Calculations on YCo2Si2 [I4/mmm] with r2SCAN yield a volume per atom of 14.4 Å³/atom.
With r2SCANh, we obtain for Ag2BeSiTe4 [I-42m] a volume per atom of 28.1 Å³/atom.
With r2SCAN, we obtain for Al2 Mn1 Si1 [P4_2nm] a volume per atom of 14.8 Å³/atom.
Calculations on PbAlIO6 [P312] with r2SCAN+rVV10 yield a volume per atom of 13.3 Å³/atom.
With r2SCAN, we obtain for copper barium tin sulfide [P3_121] a volume per atom of 23.1 Å³/atom.
Calculations on Ca2InTaO6 [P21/c] with r2SCANh yield a volume per atom of 12.4 Å³/atom.
Calculations on As2 Ge1 Se4 [R-3m] with HSE06+D3 yield a volume per atom of 21.6 Å³/atom.
With r2SCAN+rVV10, we obtain for La11 Ni4 Zn9 [Cmmm] a volume per atom of 23.5 Å³/atom.
Calculations on antiperovskite Mn3RhN [Pm-3m] with r2SCAN yield a volume per atom of 12.1 Å³/atom. As measured, it has a volume of 12.19 Å³/atom (diffraction).
Calculations on Ga1 In3 O6 [R3] with r2SCAN+rVV10 yield a volume per atom of 11.8 Å³/atom.
Calculations on Cu2CdSnTe2Se2 [C2] with HSE06 yield a volume per atom of 27.6 Å³/atom.
Calculations on ScIn2Cl5 [Pnma] with r2SCAN+rVV10 yield a volume per atom of 27.3 Å³/atom.
Calculations on Mn2 Ta3 [I4/mmm] with r2SCAN yield a volume per atom of 14.9 Å³/atom.
With r2SCAN+rVV10, we obtain for Sc2TaCo3 [Cmmm] a volume per atom of 15.0 Å³/atom.
With rev-vdW-DF2, we obtain for tin(II) chloride fluoride [Pnma] a volume per atom of 22.4 Å³/atom. Measurements on it find a volume of 22.59 Å³/atom (diffraction).
With r2SCAN, we obtain for Pd12 Y3 Zr1 [P4/mmm] a volume per atom of 16.9 Å³/atom.
Calculations on Ga2(C8H22N2)(PO4)2F2 [P-1] (spin-unpolarized) with r2SCAN+D4 yield a volume per atom of 9.3 Å³/atom.
Calculations on Ca2 Cu3 O6 Sb1 [R-3c] with r2SCAN yield a volume per atom of 14.2 Å³/atom.
With r2SCAN+rVV10, we obtain for Nd1 Te8 W6 [R-3] a volume per atom of 25.0 Å³/atom.
Calculations on Gd2 O5 Zr1 [P2_1/c] with r2SCAN yield a volume per atom of 13.8 Å³/atom.
With r2SCAN+U, we obtain for Ba4 Mn3 O10 [Cmce] a volume per atom of 14.1 Å³/atom.
Calculations on Ca4 Gd1 Se5 [I4/mmm] with r2SCAN yield a volume per atom of 25.7 Å³/atom.
With vdW-DF-cx, we obtain for S1 Se1 Si1 [P2_1/c] a volume per atom of 24.6 Å³/atom.
Calculations on Cd1 S1 Se4 Zn4 [Imm2] with r2SCAN yield a volume per atom of 23.2 Å³/atom.